{"formula": "V2Al5", "sg": "P4/mbm", "case": "+1% biaxial strain in the (001) plane", "xc": "DFT-PBEsol", "a [Å]": 9.041, "lattice constant c [Å]": 2.684, "calculated density [g/cc]": 3.583, "average nearest-neighbour interatomic distance [Å]": 2.672, "minimum distance from Al to its nearest neighbors [Å]": 2.656, "longest center-to-vertex distance in the Al coordination polyhedron [Å]": 2.947}
{"formula": "V3Mn3Ga2N2", "sg": "P-4m2", "xc": "MACE-MPA-0 (machine-learned potential)", "mean atomic volume [Å³/atom]": 12}
{"formula": "Mg3Zn5S8", "sg": "Pm", "xc": "DFT-r2SCAN", "calculated density [g/cc]": 3.292, "average nearest-neighbour interatomic distance [Å]": 2.354, "a [Å]": 9.246, "unit-cell parameter b [Å]": 3.877, "lattice constant c [Å]": 9.252, "lattice parameter β (conventional cell) [degrees]": 93.42}
{"formula": "hexagonal trisodium antimonide", "sg": "P6_3/mmc", "case": "on the lattice of Na3Bi", "xc": "PET-OMat-S (machine-learned potential)", "compression modulus [GPa]": 14}
{"formula": "cubic gallium(III) phosphide", "xc": "DFT-PBEsol", "relative permittivity ε_r (electronic contribution, averaged over directions)": 10.61, "directionally averaged long-wavelength refractive index": 3.257, "optical anisotropy Δn (n_e − n_o)": 0.000, "experiment": "electronic permittivity 9.1 (300 K), refractive index 2.964 (at 10000 nm)"}
{"formula": "ordered Cs0.5Rb0.5F", "sg": "P4/mmm", "xc": "DFT-PBEsol", "remark": "without LO-TO splitting", "maximum zone-center phonon frequency (no LO-TO splitting) [cm-1]": 172}
{"formula": "CdV2As2O10", "sg": "Fdd2", "xc": "DFT-r2SCAN", "highest spin magnetic moment among all atomic sites [μB]": 1.070}
{"formula": "SnPtS4", "sg": "P2/m", "xc": "PBE+D3(BJ)", "mean atomic volume [Å³/atom]": 20}